Computed values

hexagonal LiO (P$\bar{6}$2m, no. 189) (6 GPa) was studied in r2SCAN, where its theoretical lowest direct bandgap equals 3.553 eV. Measurements on LiO (P63/mmc) at ambient pressure find an optical gap of 3.0 eV (powder, 295 K, UV/Vis diffuse reflectance).
Within PBE0+SOC, rhombohedral ordered InP$_{0.4}$As$_{0.6}$ (R3m, no. 160) is found to have a theoretical lowest direct bandgap of 1.151 eV. In the lab, InP0.4As0.6 (alloy, F-43m) shows a band gap of 0.79 eV (film, 77 K, photoluminescence).
InGa4BAs6 (P3m1) (on the lattice of InGa4BP6) was studied in r2SCAN0, where its theoretical lowest direct bandgap equals 1.132 eV.
α-PbO2-type SnO2 (Pbcn) (+0.8% biaxial strain in the (001) plane) was studied in TASK, where its theoretical lowest direct bandgap equals 2.914 eV. As measured, SnO2 (Pbcn) has a band gap of 3.74 eV (film, optical transmission).
Within optB88-vdW, tetragonal CsMgAs (P4/nmm, no. 129) is found to have a theoretical lowest direct bandgap of 1.245 eV.
monoclinic ordered Al$_{0.5}$Ga$_{0.5}$As$_{0.5}$Sb$_{0.5}$ (Cc, no. 9) was studied in HISS, where its theoretical lowest direct bandgap equals 2.025 eV.
Within WC, rhombohedral LaAlO$_{3}$ is found to have a theoretical lowest direct bandgap of 3.862 eV. Measurements on it find a band gap of 5.6 eV (perovskite).
trigonal ordered In$_{0.5}$Al$_{0.5}$P (P3m1, no. 156) (-1.5% strain applied along the [0001] axis) was studied in GW (G0W0@r2SCAN), where its theoretical lowest direct bandgap equals 2.550 eV. Experimentally, In0.5Al0.5P (alloy, F-43m) has a smallest direct gap of 2.61 eV (film, 6e+17 carriers per cm³, p-type cladding layer in laser structure, photoreflectance).
Within HSE06, ScAsS3 (R3c) is found to have a theoretical lowest direct bandgap of 2.607 eV.
Within HSE12s, Ti2Pt2GeSi (P-4m2) is found to have a theoretical lowest direct bandgap of 1.578 eV.
Within TASK, AlN (F-43m) (at 1.5 GPa) is found to have a theoretical lowest direct bandgap of 5.981 eV. In experiments on AlN (F-43m), the smallest direct gap is 5.93 eV (film, spectroscopic ellipsometry).
tetragonal ordered Mg$_{0.4}$Zn$_{0.6}$O (I4/mmm, no. 139) (+3% equibiaxial strain in (001)) was studied in HSE06, where its theoretical lowest direct bandgap equals 4.219 eV. When Mg0.4Zn0.6O (alloy, wurtzite, P63mc) is measured, the optical gap is 4.35 eV (film, 298 K, direct-gap plot, excitonic edge, barrier layer, optical transmittance).